- LiMnAsO4 (I-4, tetragonal): GGA-PBE bulk elastic modulus 50 GPa
- Mg3SSeTe (P3m1, trigonal): HSE06@PBE computed largest eigenvalue gap in the neighborhood of the Fermi level 2.222 eV, computed energy separation between the highest filled and lowest empty states 2.222 eV
- zircon (ZrSiO4), (110) face, 4.7 Å slab: PBE0@PBE computed bandgap energy 6.61 eV [measured: bulk ZrSiO4 (I41/amd): band gap = 7.1 eV (estimate from synchrotron-excited luminescence spectra)]
- Ca2PbO4 (Pbam, orthorhombic): r2SCAN+rVV10 volume per atom 13.7 Å3/atom [measured: volume = 13.73 Å³/atom (diffraction)]
- Heusler LuAu2In, substitutional Ag on the Au site (Ag_Au), site fraction 1/16: PET-OMat-S (machine-learned potential) substitution energy 0.64 eV
- B2 HfCo: PW91 (remark: doubtful) net magnetization 0.38 μ_B/atom
- Pb2Sn4Se3Te3 (P2/m), (110) surface, 11.3 Å film: GGA-PBEsol E_surf 0.41 J m⁻²
- PbSiC2 (P-4m2, tetragonal), neutral Si vacancy defect (Vac_Si), 32-atom simulation cell: GGA-PBE average outward breathing displacement of the defect's nearest neighbours 0.429 Å, maximum change in position of a host atom 0.430 Å
- Ga2NAs (R3m): GGA-PBEsol unit-cell parameter a 3.577 Å, unit cell dimension c 18.08 Å, density 5.680 g/cm³, ⟨dNN⟩ 2.092 Å, minimum interatomic distance 1.948 Å
- C54 TiSi2 (001) surface, 6.4 Å slab: PET-MAD-S 1.6 (machine-learned potential) E_surf 1.97 J m⁻²
- Ru2GaBi (P21): PET-OMat-S (machine-learned potential) (remark: without LO-TO splitting) highest optical phonon frequency at Γ 229 cm⁻¹
- MoReS2Te2 (Imm2), Bi substituting for Te (next to 2 Mo and 1 Re), 25% Bi: r²SCAN (remark: doubtful: the average over energy may be far from the value at the Fermi level itself, and can even change the other way) density of states within about 0.4 eV of the Fermi energy 0.304 states/eV per atom